Simulation summary

Cu2RhIrRe2S8 in No. 82 by HSE06 → calculated VBM–CBM gap 1.37 eV
LaPd6Si3 in P21/m by r²SCAN → calculated VBM–CBM gap 0.00 eV
HoCrCoSi2 in No. 129 by r²SCAN (remark: 4f levels left out) → calculated VBM–CBM gap 0.00 eV
B2SO6 in No. 72 by HSE06 → calculated VBM–CBM gap 8.87 eV
V3O5 in No. 9 by r2SCAN+U → calculated VBM–CBM gap 0.82 eV; vs experiment: V3O5 (P2/c): optical gap = 0.62 eV (298 K)
PtTi2O6 in No. 65 by r²SCAN → calculated VBM–CBM gap 0.32 eV
Be3BO4 in No. 111 by HSE06 → calculated VBM–CBM gap 5.95 eV
monoclinic BiMnO3 in No. 15 by HSE06 → calculated VBM–CBM gap 1.41 eV; vs experiment: band gap = 0.9 eV (monoclinic distorted perovskite, powder, soft X-ray emission and absorption)
TiGe3 in No. 11 by r²SCAN → calculated VBM–CBM gap 0.00 eV
PrPt2 in Fd-3m by r²SCAN (remark: 4f levels left out) → calculated VBM–CBM gap 0.00 eV
Ba2AgAu6 in No. 139 by r²SCAN → calculated VBM–CBM gap 0.00 eV
scheelite HfGeO4 by HSE06 → calculated VBM–CBM gap 6.21 eV
TaWTe5 in C2/m, no spin by r2SCAN+rVV10 → calculated VBM–CBM gap 0.00 eV
Pb3Fe4O9 in No. 148 by r2SCAN+U → calculated VBM–CBM gap 2.43 eV
CaFe8As24 in No. 200, no spin by r²SCAN → calculated VBM–CBM gap 0.00 eV
PaNiAg4 in No. 11 by r²SCAN → calculated VBM–CBM gap 0.00 eV
WO2 in No. 60 by HSE06 → calculated VBM–CBM gap 0.00 eV
MnNi2Bi in No. 53 by r2SCAN+rVV10 → calculated VBM–CBM gap 0.00 eV
BaLaSbO5 in No. 139 by r²SCAN → calculated VBM–CBM gap 3.13 eV
LiMg2Si4N7 in No. 4 by HSE06 → calculated VBM–CBM gap 5.61 eV
La2CoTiS5 in Pnma by r2SCAN+rVV10 → calculated VBM–CBM gap 0.13 eV
Lu3B5O12 in No. 53 by HSE06 → calculated VBM–CBM gap 7.14 eV
GeTcO4 in No. 109 by HSE06 → calculated VBM–CBM gap 1.93 eV
AlMo2(BO3)3 in No. 165 by HSE06 → calculated VBM–CBM gap 3.63 eV